At the WC level, silicon carbide (SiC) (#156) shows a volume per atom of 10.5 Å³/atom. Measurements on SiC (R3m) find a volume of 10.36 Å³/atom (diffraction).
According to PBEsol+DMFT, ordered Zr0.5Ti0.5SnSe (#99) (at 4 GPa) has a maximum long-time d-shell magnetic moment in the paramagnetic phase of 0.271 μB, a largest equal-time local magnetic moment of any d shell of 1.623 μB and a mass enhancement m*/m of 1.200.
According to DFT-PBEsol, In4MnRh2 (#123) has a net magnetic moment μ of 0.00 μB per atom.
According to r2SCAN+D3(BJ), C24H18N6 (#2) (at 0.5 GPa) (remark: doubtful: two programs disagree under rVV10) has a lattice parameter c of 9.362 Å. Measurements on C24H18N6 (P-1) find a = 6.899, b = 8.655, c = 9.67 Å (single crystal, 298 K, single-crystal X-ray diffraction, on the paper's own axes).